First-principles data

According to r2SCAN, neutral antisite Co on the Ir sublattice (Co_{Ir}) in Co₃Ir in #187 (36-atom cell) has an average DOS within approximately ±0.4 eV of the Fermi level of 0.855 states/eV per atom, a DOS spin polarization near EF of -46.77 %, a total magnetic moment per cell of 55.01 μ_B and a largest local spin magnetic moment μ_spin of 2.007 μ_B.
According to revPBE, ordered Cd₀.₅Zn₀.₅S (112̄0) in #156 (3.9 Å film) has a theoretical direct band gap of 2.904 eV.
According to PET-OMAD-S (machine-learned potential), a 2D form of 1T-TiSe₂ in #164 (1 layer) (remark: doubtful: it includes the strain energy of another functional's geometry) has a ΔEf of -1.12 eV atom⁻¹.
At the PET-OMAD-S (machine-learned potential) level, Al₄GaInP₄As₂ in #5 shows a bulk modulus K of 74 GPa.
According to LDA, a sheet of 2H-WTe2 in P63/mmc (2 layers) has a theoretical band-gap energy of 1.03 eV. Measurements on WTe2 (6-layer polytype, Pmn21) find a band gap of 0.03 eV (film, doped, 2 layers, 10 K, ARPES).
At the HSEsol level, Ti₂SrBaO₆ in #225 shows a theoretical band-gap energy of 3.20 eV. In the lab, Ba0.5Sr0.5TiO3 (alloy, Pm-3m) shows an optical gap of 3.96 eV (film).
At the PBEsol level, Zn on the Cu site (Zn_{Cu}) in CuCoO₄ in #65 (1 in 4) shows an a of 6.073 angstrom, a lattice parameter b of 6.299 angstrom, a unit cell dimension c of 2.898 angstrom, an average of the 6 shortest interatomic distances from the doping site of 1.970 angstrom and a relative change in mean atomic volume of 2.000 %.
According to r2SCAN+rVV10, neutral antisite Mo on the W sublattice (Mo_{W}) (site 2 of 2) in MoW₂NbS₈ in #25 (24-atom cell) has an average DOS within approximately ±0.4 eV of the Fermi level of 0.227 states/eV per atom.
At the revPBE+D3(BJ) level, akimotoite (MgSiO₃) (remark: doubtful: the cell isn't fully relaxed) shows a hole effective mass (harmonic mean over directions) of 2.272 m₀.
At the PBE level, As on the Te site (As_{Te}) in cubic ZnTe (6.25% As) shows an a of 6.128 angstrom, an average of the 4 shortest interatomic distances from the doping site of 2.435 angstrom and a relative change in mean atomic volume of -1.674 %.
At the PBE level, Sn₂CuPt (101̄0) in #164 (10.6 Å film) (remark: doubtful: it includes the strain energy of another functional's geometry) shows a surface energy per unit area of 0.82 J m⁻².
At the PBEsol level, Mo on the Hf site (Mo_{Hf}) in ordered Hf₀.₅Ti₀.₅Si₂ in #22 (1 in 6) shows a ΔE_sub of -0.04 eV.